Compound  Space group  Case  Theory  Remark  Result  measured
Zr2Al3  P4/m, tetragonal  -  HSE  -  formation energy -0.55 eV per atom  Zr2Al3 (orthorhombic Zr2Al3 type (oF40), Fdd2): formation enthalpy -298 kJ/mol (298 K, solution calorimetry in liquid Al)
Ti3InN  Pm-3m  -2% biaxial strain in the (001) plane  vdW-DF3-opt1  -  volume 14.3 Å³ per atom  -
Ta2VN3  P6_3/mmc, hexagonal  -  PBEsol+DMFT  -  largest lasting moment of a d shell in the paramagnet 0.430 μB; largest instantaneous moment of a d shell 1.804 μB; mass enhancement of the quasiparticles 1.480  -
LaNi2Mg  R-3m, rhombohedral  on the lattice of LaNi2In  GGA-PBEsol  -  resistivity times mean free path, ρλ (along c) 23.47 10⁻¹⁶ Ω m²  -
Tl2SiCl6  Fm-3m, cubic  -  PET-OMat-S (machine-learned potential)  -  longitudinal speed of sound in a polycrystal 2.213 km/s; transverse speed of sound in a polycrystal 1.153 km/s; elastic Debye temperature 127.5 K  -
Rb4HCl3  Cmmm, orthorhombic  -  GGA-PBEsol  -  shear modulus (Hill average) 8.19 GPa; Young's modulus (Hill average) 20.82 GPa; Poisson's ratio (Hill average) 0.271; longitudinal speed of sound in a polycrystal 3.052 km/s; transverse speed of sound in a polycrystal 1.711 km/s  -
HgCdS2  P3m1, trigonal  -  PET-OMAD-S (machine-learned potential)  -  bulk modulus 59 GPa  -
GaBr2I  P-1  at 6 GPa  r2SCAN+D3(BJ)  -  computed smallest direct gap 2.841 eV  -
Cs3RbBr4  Cmmm  -  PET-OMat-S (machine-learned potential)  -  formation energy -1.90 eV per atom  -
TiAuAl  P-6m2  -  MACE-MPA-0 (machine-learned potential)  -  bulk modulus 125 GPa  -
HgZnSSe  P3m1, trigonal  +2% biaxial strain in the (0001) plane  r²SCAN  -  strain normal to the (0001) plane -1.371 %  -
In2AlGaB2As6  P1, triclinic  -  GGA-PBEsol  -  formation energy -0.06 eV per atom  -
PdNi5  Cmmm  -  PET-OMat-S (machine-learned potential)  -  lowest optical phonon at the zone centre (negative if imaginary) 148.5 cm⁻¹  -
CaAuSi2  P6_3/mmc, hexagonal  -  SOGGA  -  formation energy -0.36 eV per atom  -
HgZn4Te5  R3m, rhombohedral  -1.5% uniaxial strain along [1-100]  HSE  without LO-TO splitting  highest zone-center phonon frequency 196 cm⁻¹  -
Cs5CuSbAs  R3m, rhombohedral  -  r2SCAN+D3(BJ)+SOC  -  volume 40.8 Å³ per atom  -
Ca2RhAgGa  Imm2  -  r²SCAN  -  volume 22.0 Å³ per atom  -
GeSiS4  I-4, tetragonal  -  GGA-PBEsol  -  elastic constant C33 43.48 GPa; elastic constant C44 28.15 GPa; Poisson's ratio (Hill average) 0.219; longitudinal speed of sound in a polycrystal 4.038 km/s; transverse speed of sound in a polycrystal 2.421 km/s; elastic Debye temperature 282.1 K  -
MgMoN2  P6_3/mmc, hexagonal  -  WC  -  computed smallest direct gap 1.604 eV  -
rock-salt ScN  -  -  DFT-LDA  -  bulk modulus 229 GPa  bulk modulus 221 GPa (powder, synchrotron XRD in a diamond anvil cell to 53.9 GPa)
HgCu  P-6m2, hexagonal  -  DFT-LDA  -  density of states within about 0.2 eV of the Fermi level 0.301 states/eV per atom  -
Rb2AgZrOF5  I4mm, tetragonal  -  r2SCAN+D3(BJ)-ATM  without LO-TO splitting  highest zone-center phonon frequency 799 cm⁻¹  -
CsNO2  Imm2, orthorhombic  -  vdW-DF3-opt2  -  volume 24.7 Å³ per atom  -
Ca2Zn4B4ON  Cmmm  -  PET-OMat-S (machine-learned potential)  -  volume 12.5 Å³ per atom  -